Computed values

At the DFT (r2SCAN) level, BaPdSnSe$_4$ (I4/mcm) shows a volume of 31 A^3/atom.
According to DFT (r2SCAN), RuAsP (P21/c) has a volume of 16 A^3/atom.
According to r²SCAN+rVV10, monoclinic Cu$_2$SiS$_3$ has a volume of 17 A^3/atom.
At the DFT (r2SCAN) level, CsOs$_2$As$_2$ (I4/mmm) shows a volume of 24 A^3/atom.
According to r²SCAN+D4, V$_3$SbTe$_2$ (Cmcm) has a volume of 22 A^3/atom.
According to DFT (r2SCAN), MgZr$_{12}$CdC$_6$Te$_4$ (P-6) has a volume of 18 A^3/atom.
At the DFT (r2SCAN) level, PdCu4AgAu6 (Pmmm) shows a volume of 15 A^3/atom.
According to r²SCAN+rVV10, Sr2Mg12Mn4Rh9Pd8 (P-3m1) has a volume of 17 A^3/atom.
According to DFT (r2SCAN), Ca$_2$Ni$_7$ (R-3m) has a volume of 14 A^3/atom.
At the DFT (r2SCAN) level, AgPdTeO$_6$ (P-31c) shows a volume of 12 A^3/atom.
According to r²SCANh, CuIn$_{15}$Si$_7$O$_{36}$(SO$_4$) (Pm) has a volume of 14 A^3/atom.
At the DFT (r2SCAN) level, Y$_5$RhSn$_4$ (Cmcm) shows a volume of 27 A^3/atom.
At the HSE06+D3 level, CaNiSb2 (I-42d) shows a volume of 22 A^3/atom.
According to DFT (r2SCAN), NaMnZnIn14As16 (C2) has a volume of 27 A^3/atom.
According to DFT (r2SCAN), Sc3Zr3Ni2 (Cm) has a volume of 20 A^3/atom.
According to DFT (r2SCAN), Ag$_5$Sb (Pmmn) has a volume of 19 A^3/atom.
At the DFT (r2SCAN) level, CsZr$_3$CoP$_2$S$_2$ (P2$_1$/m) shows a volume of 20 A^3/atom.
At the r²SCAN+rVV10 level, GaAlSb$_2$ (P-4m2) shows a volume of 29 A^3/atom.
According to r²SCAN+rVV10, CsAgThTe3 (Cmcm) has a volume of 37 A^3/atom.
At the r²SCAN+rVV10 level, alpha-PbO2-type GeO$_2$ shows a volume of 9 A^3/atom. In the lab, GeO2 (P42/mnm) shows a volume of 9.23 Å³/atom (diffraction).
According to r²SCAN+rVV10, BaLa$_6$ThAs$_7$O (P4/mmm) has a volume of 28 A^3/atom.
According to DFT (r2SCAN), Zn$_8$Ga$_3$CrO$_8$N$_4$ (P1) has a volume of 12 A^3/atom.
At the DFT (r2SCAN) level, Ti5C3N (R3m) shows a volume of 11 A^3/atom.
According to DFT (r2SCAN), Co$_8$Mn$_7$CrS$_{16}$ (P-4) has a volume of 19 A^3/atom.